DFT results

Tl2Ag2ZrS4 (C222)
functional: r²SCAN+rVV10
volume: 25.6 Å³ per atom

CeRbS2 (R-3m, rhombohedral)
functional: r²SCAN
volume: 30.1 Å³ per atom
measured: volume = 29.77 Å³/atom (293 K, diffraction)

Mn7CuO12 (P1, triclinic)
functional: r²SCAN
volume: 9.9 Å³ per atom

Pd2AgRbF6 (R32, rhombohedral)
functional: r²SCAN
volume: 15.0 Å³ per atom

VCr2O6 (Pna21, orthorhombic)
functional: r²SCANh
volume: 9.6 Å³ per atom

hafnium silicon telluride (HfSiTe) (P4/nmm, tetragonal)
functional: r²SCAN+rVV10
volume: 22.1 Å³ per atom
measured: volume = 21.84 Å³/atom (diffraction)

Bi2PdK2 (Cmcm, orthorhombic)
functional: PBE
volume: 38.4 Å³ per atom

Au2Ba3O6 (C2/m, monoclinic), non-spin-polarized
functional: r²SCAN+rVV10
volume: 17.5 Å³ per atom

CdCl2-type nickel dioxide
functional: r²SCAN+U
volume: 10.3 Å³ per atom

Li2BaMgP2O8 (P-3, trigonal)
functional: r²SCAN
volume: 11.1 Å³ per atom

strontium diazenide (SrN2) (I4/mmm, tetragonal)
functional: r²SCAN
volume: 15.4 Å³ per atom

FeMnLa2Si4 (Amm2, orthorhombic)
functional: r²SCAN
volume: 19.1 Å³ per atom

NiCs3O3 (C2/m, monoclinic)
functional: r²SCAN
volume: 23.0 Å³ per atom

Co2MnLi (Fm-3m, cubic)
functional: r²SCAN
volume: 11.2 Å³ per atom

GeSb2As2Te4 (P3m1, trigonal)
functional: vdW-DF3-opt2
volume: 28.3 Å³ per atom

Tl8RhGd2 (P4/mmm, tetragonal)
functional: r²SCAN
volume: 25.6 Å³ per atom

BeB2S4 (Pc)
functional: HSEsol
volume: 13.8 Å³ per atom

Ga2Se2S (Cc, monoclinic)
functional: r²SCAN
volume: 24.1 Å³ per atom

Pt3EuNa2P3 (P-62m, hexagonal)
functional: r²SCAN+rVV10
volume: 19.8 Å³ per atom

MnCsPO4 (R-3, rhombohedral)
functional: r²SCAN+U
volume: 16.4 Å³ per atom

FeHfNaH6 (F-43m, cubic), non-spin-polarized
functional: PBE
volume: 7.6 Å³ per atom

CsMgSb (P213)
functional: r²SCAN
volume: 40.0 Å³ per atom

sodium metasilicate (Na2SiO3) (Cmc21, orthorhombic)
functional: HSE06
volume: 12.9 Å³ per atom
measured: volume = 12.58 Å³/atom (diffraction)

ReCs2I6 (Fm-3m, cubic)
functional: r²SCAN+rVV10
volume: 41.1 Å³ per atom

NaCsSe (P4/nmm, tetragonal)
functional: r²SCAN
volume: 33.7 Å³ per atom
measured: volume = 33.56 Å³/atom (diffraction)

Y2Co2Zn (Immm)
functional: r²SCAN
volume: 18.6 Å³ per atom

strontium tellurite (SrTeO3) (P21/c, monoclinic)
functional: r²SCAN
volume: 17.2 Å³ per atom
measured: SrTeO3 (C2): volume = 17.89 Å³/atom (295 K, diffraction)

EuGaBS4 (Ama2)
functional: r²SCAN
volume: 21.0 Å³ per atom

CsOH·4H2O (P1, triclinic)
functional: r²SCAN
volume: 9.8 Å³ per atom

Mg2AsI (R-3m, rhombohedral)
functional: r²SCAN
volume: 25.1 Å³ per atom

Sn3In2NbTh3 (P63/mcm, hexagonal)
functional: r²SCAN
volume: 26.6 Å³ per atom

Hf7Ge3O20 (I41/a)
functional: HSE06
volume: 10.8 Å³ per atom